DFT-HSE06 predicts that the indium aluminum arsenide InAl2As3 (P3m1) has a calculated min. direct gap of 1.688 eV.
HSE06@PBE predicts that W4SSe7 (P3m1) (ε = +3.6% along [1-100], all other strain components zero) has a calculated min. direct gap of 1.325 eV.
DFT (LDA) predicts that SnGeSi6 (P-42m) (remark: doubtful: the gap is so narrow that the bands may be crossed or inverted) has a calculated min. direct gap of 0.023 eV.
PBE0@PBE predicts that alpha-GaPO4 has a calculated min. direct gap of 7.242 eV. Experimentally, GaPO4 (P3121) has a band gap of 7.1 eV.
HSE06@PBE gives InGaN2 (P3m1) (+3% biaxial strain in the (0001) plane) a calculated min. direct gap of 1.208 eV. As measured, In0.5Ga0.5N (alloy, wurtzite, P63mc) has a band gap of 1.75 eV (film, 295 K, optical absorption).
DFT-r2SCAN predicts that the gallium aluminum phosphide Ga3Al4P7 (R3m) (ordered R3m structure with 14% unlike-atom pairs) has a calculated min. direct gap of 2.249 eV.
HSE06@PBE predicts that the barium tin oxide Ba2SnO4 (I4/mmm) (with the lattice vectors of Ba2PbO4) has a calculated min. direct gap of 3.795 eV.
HSE06@PBE gives Al4Te2SeS (Pm) (under biaxial strain of +0.5% in the (100) plane) a calculated min. direct gap of 2.134 eV.
DFT-PBE gives Zn3SiO5 (P4/nmm) (+0.5% biaxial strain in the (001) plane) a calculated min. direct gap of 1.714 eV.
DFT-PBEsol gives PbCsI2Br perovskite (P4/mmm) a calculated min. direct gap of 1.218 eV.
GFN1-xTB (tight binding) gives Ge2Si (P3m1) a calculated min. direct gap of 0.732 eV.
DFT (LDA) predicts that the cadmium zinc bromide CdZnBr4 (P2/m) has a calculated min. direct gap of 2.655 eV.